Computed values

Q: What does HSE03 give for neutral P on the As site (P_As) (site 2 of 3) in a sheet of Si2AsP (cell size N_atoms = 36) (remark: doubtful)?
A: The calculated widest band gap in the vicinity of the Fermi level is 2.358 eV and the calculated energy separation between the highest filled and lowest empty states is 2.358 eV.

Q: What does HSE06@PBE give for the (110) alpha-caesium chloride surface [Pm-3m] (film 8.6 angstroms in thickness)?
A: The ionization energy is 6.40 eV.
Experimentally, CsCl (Pm-3m) has an ionisation energy of 7.71 eV (photoelectric threshold).

Q: What does PBE+rVV10L give for the (001) surface of ReSTe [F-43m] (5.1 Å film)?
A: The electron work function is 4.78 eV.

Q: What does GGA-PBEsol give for the (0001) alpha-gallia surface (film 4.5 angstroms in thickness)?
A: The ionization energy is 6.21 eV.

Q: What does LDA give for the (100) tetragonal In5P2As2Sb surface [I-4m2] (film 8.6 angstroms in thickness)?
A: The mean nearest-neighbor separation is 2.569 Å, the geometric slab thickness excluding atomic radii is 7.631 Å and the shortest interatomic distance is 2.494 Å.

Task: estimate the GGA-PBE result for cubic Cu3TaSe4 (copper tantalum selenide) [P-43m].
Answer: calculated widest band gap in the vicinity of the Fermi level 1.592 eV and calculated energy separation between the highest filled and lowest empty states 1.592 eV
Experiment gives it a band gap of 2.35 eV.

Task: estimate the PET-MAD-S 1.6 (machine-learned potential) result for a neutral missing Ga atom (v_Ga) (site 1 of 2) in trigonal Ga2AlSb3 [P3m1] (24-atom supercell, elemental reference states).
Answer: ΔE_f 2.51 eV

Q: What does HSE give for the (110) surface of zinc-blende HgSe [F-43m] (13.1 Å film)?
A: The ionization energy is 5.71 eV.
In experiments on HgSe (F-43m), the ionisation energy is 5.8 eV (photoelectric threshold).

Task: estimate the GGA-PBE result for an isolated sheet of MnPtSe3S (remark: doubtful).
Answer: ionization energy 5.61 eV

Task: estimate the PBE0@PBE result for a sheet of skippenite (Bi2Se2Te) [R-3m] (3 layers).
Answer: CBM depth below vacuum 4.41 eV

Task: estimate the GGA-PBEsol result for tetragonal BaSr2Sc2S6 [I4mm].
Answer: D_calc 3.532 g/cc, mean nearest-neighbor separation 2.586 Å, unit-cell edge length a 4.847 Å, lattice constant c 23.81 Å, avg. distance from Ba to its 8 NNs 3.353 Å and avg. distance from Sr to its 8 NNs 3.195 Å

Task: estimate the HSE06@PBE result for InAlO3 [R32].
Answer: calculated widest band gap in the vicinity of the Fermi level 4.183 eV and calculated energy separation between the highest filled and lowest empty states 4.183 eV

Q: What does HSE06@PBE give for the (110) face of orthorhombic Ta2O5 (tantalum(V) oxide) [Cmmm] (film 11.0 angstroms in thickness)?
A: The calculated direct gap E_g,dir is 4.792 eV.
Measurements on bulk Ta2O5 (Amm2) find a band gap of 4.0 eV (powder, diffuse reflectance).

Q: What does GGA-PBE give for the (10-10) hexagonal NaHg2 surface [P6/mmm] (film 9.0 angstroms in thickness)?
A: The electron work function is 3.74 eV.

Task: estimate the rev-vdW-DF2 result for a neutral missing N atom (v_N) in trigonal Hf4Al2CN [P-3m1] (cell size N_atoms = 32).
Answer: DOS within ~0.4 eV of E_F 0.422 states/eV per atom

Task: estimate the GGA-PBEsol result for the (100) tetragonal LaSi2NbO8 surface [I-4m2] (film 3.4 angstroms in thickness).
Answer: surface formation energy 0.82 J m-2

Task: estimate the PBE+D3(BJ) result for an isolated sheet of rhombohedral Bi2Te3 (bismuth(III) telluride) [R-3m] (2L).
Answer: ionization energy 4.96 eV
As measured, Bi2Te3 (R-3m) has an ionisation energy of 5.3 eV (photoemission threshold).

Q: What does HSE give for trigonal Ga4Al2N3P3 [P3m1] (remark: doubtful: the step to a band edge, which was taken from another method's bands, may not hold here)?
A: The calculated energy separation between the highest filled and lowest empty states is 0.000 eV.

Task: estimate the GGA-PBE result for the (001) C49-titanium disilicide surface (film 3.6 angstroms in thickness).
Answer: electron work function 4.32 eV
Experimentally, TiSi2 (Fddd) has a work function of 4.1 eV.

Q: What does SCAN give for the (11-20) rhombohedral KYS2 surface [R-3m] (film 4.1 angstroms in thickness)?
A: The CBM depth below vacuum is 2.05 eV.

Task: estimate the GGA-PBE result for the (111) cubic HfRh3 surface [Pm-3m] (film 6.8 angstroms in thickness).
Answer: mean nearest-neighbor separation 2.728 Å, geometric slab thickness excluding atomic radii 4.436 Å and shortest interatomic distance 2.713 Å

Q: What does GGA-PBE give for the (110) tetragonal HfTiC2 surface [P4/mmm] (film 4.5 angstroms in thickness)?
A: The DOS within ~0.2 eV of E_F is 0.132 states/eV per atom.

Q: What does optB86b-vdW give for the (001) CaCl2-type calcium dibromide surface (film 8.6 angstroms in thickness) (remark: doubtful: it includes the strain energy of another functional's geometry)?
A: The surface formation energy is 0.44 J m-2.

Task: estimate the GGA-PBEsol result for a Bi dopant on a Hf site (Bi_Hf) (site 3 of 3) in monoclinic HfTiN2 [C2] (11.1% Bi-doped).
Answer: unit-cell edge length a 5.401 Å, lattice parameter b 9.336 Å, lattice constant c 5.409 Å, average distance from the dopant site to its 6 nearest neighbors 2.327 Å and per-atom volume change ΔV/V_0 2.478 %

Task: estimate the GGA-PBE result for a sheet of Zr3Se2S4.
Answer: CBM depth below vacuum 5.23 eV

Task: estimate the GGA-PBEsol result for ZrTiO4 [I-4m2].
Answer: unit-cell edge length a 3.880 Å, lattice constant c 10.13 Å, D_calc 4.421 g/cc, mean nearest-neighbor separation 1.976 Å and shortest interatomic distance 1.961 Å
When ZrTiO4 (orthorhombic, Pbcn) is measured, the density is 5.15 g/cm³ (theoretical density from unit cell).

Task: estimate the LDA result for a neutral missing Ge atom (v_Ge) in monoclinic GeSi2O6 [C2] (36-atom supercell, elemental reference states) (remark: doubtful: it includes the strain energy of another functional's geometry).
Answer: ΔE_f 13.07 eV

Q: What does PBE+D3 give for rhombohedral BiSbSTe2 [R3m]?
A: The calculated direct gap E_g,dir is 0.170 eV.

Task: estimate the r²SCAN result for the (10-10) rhombohedral Li2RhPtGa4 surface [R-3m] (film 6.3 angstroms in thickness).
Answer: electron work function 4.16 eV

Q: What does revPBE give for tetragonal Fe2Co3Ni3 [P-4m2] (remark: doubtful: it includes the strain energy of another functional's geometry)?
A: The E_f is -0.05 eV atom⁻¹.

Q: What does SevenNet-0 (machine-learned potential) give for the (0001) omega-phase zirconium surface (film 8.3 angstroms in thickness)?
A: The surface formation energy is 1.51 J m-2.
In experiments on Zr (α (hcp), P63/mmc), the mean surface energy is 1.9 J/m².

Task: estimate the r²SCAN result for scheelite zirconium orthogermanate.
Answer: atomic volume 10.6 Å³ per atom
In experiments on it, the volume is 10.41 Å³/atom (diffraction).